Simulation summary

Compound & Space group & Case & Theory & Remark & Result & observed \\
\hline
LaBiO$_3$ & R-3 & pressure: 2 GPa & GGA-PBEsol & - & calculated VBM–CBM gap 2.59 eV & - \\
B20 CoSi & P2$_1$3 & uniaxial strain ∥ [110]: +1.2% & GGA-PBEsol & - & lowest zone-center optical phonon frequency (negative if imaginary) 196.2 cm-1 & - \\
Ta$_2$MnFeRu$_4$ & I4/mmm & - & PET-OMat-S (machine-learned potential) & - & isotropic shear modulus μ (Hill approximation) 97.65 GPa; Hill-averaged Young's modulus 258.0 GPa; highest phonon frequency at q = 0 for the cell used in the calculation 247.7 cm-1; isotropic Poisson ratio (VRH) 0.321; isotropic aggregate V$_P$ 5.475 km s⁻¹; polycrystalline shear wave velocity 2.811 km s⁻¹ & - \\
ThNBr & P4/nmm & -0.5% equibiaxial strain in (001) & r²SCAN & without LO-TO splitting & highest Γ-point phonon frequency 588 cm-1 & - \\
TeO$_2$ & C2 & (100) plane strained biaxially by +3%, remaining dimensions unchanged & GGA-PBEsol & doubtful: it relaxed to a cell whose proportions differ from the given one's by over 8% & lowest zone-center optical phonon frequency (negative if imaginary) 89.14 cm-1; average ε$_∞$ 5.149; direction-averaged n(0) 2.269 & unstrained TeO2 (alpha, tetragonal paratellurite, P41212): electronic permittivity = 5.38 (single crystal, along c, 300 K, FT-IR reflectance); unstrained TeO2 (phase not stated): refractive index = 2.26 (at 633 nm, circularly polarised light) \\
MgHfAu$_2$Si$_2$ & P-6m2 & - & r²SCAN & - & average DOS within approximately ±0.2 eV of the Fermi level 0.213 states/eV per atom & - \\
InGa5Sb6 & P3m1 & -2% biaxial strain in the (10-10) plane & r²SCAN & without LO-TO splitting & highest Γ-point phonon frequency 228 cm-1 & - \\
Sc$_2$AsPO$_6$ & R3m & - & r²SCAN & without LO-TO splitting & highest Γ-point phonon frequency 850 cm-1 & - \\